A neutral Sb interstitial in Ba6RhSb2 [P31m] (27-atom cell) was studied in HSE06 hybrid DFT, where its electronic DOS in a window of about ±0.4 eV centered on the Fermi energy equals 0.566 states/eV per atom. When undoped LaGaO3 (Pnma) is measured, the band gap is 4.4 eV. W replacing Ga ($\mathrm{W_{Ga}}$) in rhombohedral LaGaO$_3$ (on 1 of 8 sublattice sites) was studied in DD-PBE0, where its calculated largest gap near E$_F$ equals 3.070 eV, its calculated highest occupied to lowest unoccupied eigenvalue gap equals 2.627 eV, its net spin magnetic moment per cell equals 3 Bohr magnetons and its highest spin moment of any atom equals 1.530 Bohr magnetons.